At the DFT-PBE level, a (110)-oriented ZrNF surface (F-43m) (t_film = 5.5 Å) shows an ionization potential of 4.87 eV.

According to B3LYP, MgCr2O4 (I41/amd) has a computed widest gap in the density of states around E_F of 4.595 eV, a computed E_LUMO − E_HOMO of 4.595 eV and a maximum local spin moment of 2.429 μB. Experimentally, it has an ordered moment of 1.63 μB (for Cr, neutron powder diffraction). Experimentally, MgCr2O4 (Fd-3m) has a band gap of 3.47 eV (nanostructure, UV-vis absorbance).

According to DFT-PBEsol, neutral antisite C on the Si sublattice (site 4 of 4) in MoSi4C5 (R3m) (40-site supercell) has an average outward displacement of the defect's nearest neighbors of -0.223 Å and a maximum atomic displacement in the host lattice of 0.367 Å.

According to HSE06@PBE, a two-dimensional crystal of ordered In0.5Ga0.5S (R3m) (1 layer thick) has a computed band gap of 2.83 eV.

At the r2SCAN+SOC level, TaNbN (tantalum niobium nitride) (P3m1) shows an electronic density of states near the Fermi level (within about 0.4 eV) of 0.404 states/eV per atom.

According to PBE+D3, an As dopant on a S site (site 2 of 3) in ordered GaSe0.25S0.75 (P3m1) (substituted fraction x = 1/12) has a computed widest gap in the density of states around E_F of 0.711 eV and a computed E_LUMO − E_HOMO of 0.000 eV.

At the DFT (LDA) level, a (110)-oriented Ca3BN3 surface (P4/mmm) (t_film = 12.6 Å) (remark: doubtful: it includes the strain energy of another functional's geometry) shows a surface formation energy of 0.79 J m⁻².

According to DFT-PBEsol, a neutral O vacancy (3-fold site) in MgV2O6 (C2/m) (27-atom cell) has a net spin magnetic moment per cell of 2 μB and a maximum local spin moment of 1.382 μB.

At the HSEsol level, Ti substituting for Sb (site 2 of 3) in a sheet of BiSb3Se2Te4 (1 in 6) (remark: doubtful: the step to a band edge, which was taken from another method's bands, may not hold here) shows a computed widest gap in the density of states around E_F of 0.409 eV and a computed E_LUMO − E_HOMO of 0.409 eV.

At the DFT-PBEsol level, a Pb dopant on an In site in InSb (indium antimonide) (P3m1) (substituted fraction x = 1/18) (remark: doubtful) shows a net spin magnetic moment per cell of 0.230 μB and a maximum local spin moment of 0.020 μB.

At the DFT-PBEsol level, the (110) surface of TiCo (Pm-3m) (4.2 Å film) (remark: doubtful) shows a surface formation energy of 1.97 J m⁻².

At the DFT-r2SCAN level, OsSe2 (osmium selenide) (Pa-3) shows a unit-cell parameter a of 5.980 Å. In experiments on it, a = 5.93 Å (C2 (pyrite type)).

According to DFT-r2SCAN, a neutral Pt-on-Al antisite (next to 6 Al, 3 Cu and 1 Pt) in Pt2CuAl6 (P-3m1) (36-atom cell) has an electronic density of states near the Fermi level (within about 0.4 eV) of 0.343 states/eV per atom.

At the HSE06@PBE level, the (11-20) surface of BaCa2S3 (P-3m1) (6.2 Å film) shows a computed band gap of 2.53 eV.

At the DFT-r2SCAN level, CdSb (cadmium antimonide) (Pbca) shows a computed direct band gap of 0.616 eV.

At the SevenNet-0 (machine-learned potential) level, a Cl dopant on an O site in Na2SO4-V (substituted fraction x = 1/16) (remark: doubtful: it relaxed to a cell whose proportions differ from the given one's by over 8%) shows a ΔE_sub of 2.35 eV.